Computed values

Compound  Space group  System  Theory  Remark  Result  measured
BaLi₄Sb₂  R3̄m, rhombohedral  -  HSE06 hybrid DFT  -  atomic volume 25 Å3/atom  -
AlWTa₂  P4/mmm, tetragonal  -  optB88-vdW  -  atomic volume 17 Å3/atom  -
Zn₅MgS₄Se₂  P3m1, trigonal  (0001) biaxial strain, ε = +2%  r2SCAN meta-GGA  -  lattice parameter a 3.976 Å; unit cell dimension c 19.01 Å; D_calc 4.067 g/cm³; average distance from each atom to its closest neighbor 2.382 Å; shortest center-to-vertex distance in the Se coordination polyhedron 2.445 Å; maximum first-shell Se–neighbour separation r_max 2.501 Å  -
Rb2MgGeTe4  I-42m  +0.8% biaxial strain in the (100) plane  DFT (PBEsol)  doubtful  static dielectric constant 10  -
Ta3Nb3S4  Amm2  -  rVV10  -  atomic volume 18 Å3/atom  -
AlIn₂As₂Sb  I4̄m2, tetragonal  at a pressure of 4.5 GPa  r²SCAN+D3(BJ)  -  computed direct gap Eg,dir 0.873 eV  -
SnCuZr  P6₃mc, hexagonal  -  DFT-LDA  without LO-TO splitting  highest optical phonon frequency at Γ 230 cm⁻¹  -
FeFrF₆  R3̄, rhombohedral  in the unit cell of FrOsF₆  HSE06 hybrid DFT  -  computed energy gap 4.2 eV  -
Hf₄BN₃  Pm3̄m, cubic  -  HSE06 hybrid DFT  without LO-TO splitting  highest optical phonon frequency at Γ 639 cm⁻¹  -
Pd₂Mg₃Ca₂  C2/m, monoclinic  -  DFT (PBEsol)  -  lowest optical-branch frequency at the BZ center (negative for an imaginary mode) 76.29 cm⁻¹  -
Mn2SnO4  Cmmm  -  HSE06 hybrid DFT  -  net magnetization 0.0 μB/atom  Mn2SnO4 (spinel, Fd-3m): saturation moment per atom 0.05 μB (0 K)
calcium cyanamide  P6₃/mmc, hexagonal  -  DFT (PBEsol)  without LO-TO splitting  highest optical phonon frequency at Γ 2197 cm⁻¹  CaCN2 (R-3m): highest zone-centre phonon 2031 cm⁻¹ (powder, IR absorption)
BiInCl₆  P312, trigonal  -  HSE06+D3  -  computed energy gap 4.5 eV  -
La₂OTeS  Ima2, orthorhombic  -  r²SCAN+D3(BJ)  -  average electron effective mass 0.46 m_0  -
TaVAl2  P4/mmm  -  WC  -  N(E) within ~0.2 eV of EF 0.581 states/eV per atom; mean carrier speed at the Fermi energy 3.333 10⁵ m/s  -
BiSbTe₃  C2/m, monoclinic  -  r²SCAN+D3(BJ)  -  D_calc 6.877 g/cm³; average distance from each atom to its closest neighbor 3.039 Å; lattice parameter a 22.57 Å; b 4.316 Å; unit cell dimension c 7.496 Å; conventional unit-cell parameter β 109.3 deg  -
InPdTi  Cmcm, orthorhombic  -  DFT-LDA  -  net magnetization 0.1 μB/atom  -
GaScN₂  R3̄m, rhombohedral  [0001] axis strained uniaxially by +2%  DFT (PBEsol)  -  computed direct gap Eg,dir 2.740 eV  -
Ta2AuZn  P4/mmm  -  HSE06 hybrid DFT  -  C13 144.7 GPa; C33 254.8 GPa; C44 126.6 GPa; ν_VRH 0.310; longitudinal sound velocity vl (polycrystalline) 4.287 km/s; transverse elastic wave velocity in the polycrystal 2.248 km/s  -
TiZrGe₂O₈  Immm, orthorhombic  -  HSE06 hybrid DFT  without LO-TO splitting  highest optical phonon frequency at Γ 843 cm⁻¹  -
GaAgBaGe₂  I4̄m2, tetragonal  -  r²SCAN+SOC  -  formation enthalpy -0.4 eV/atom  -
Ga₃BP₄  P4̄m2, tetragonal  (001) biaxial strain, ε = +1.5%  r2SCAN meta-GGA  -  atomic volume 18 Å3/atom  -
cubic antiperovskite Mg₃NSb  -  -  r2SCAN meta-GGA  -  ν_VRH 0.189; longitudinal sound velocity vl (polycrystalline) 6.516 km/s; transverse elastic wave velocity in the polycrystal 4.035 km/s; Debye temperature (elastic) 522.0 K  -
InZnTiHf  P4mm, tetragonal  -  r2SCAN meta-GGA  -  ρλ product along [001] 20.07 10⁻¹⁶ Ω m²  -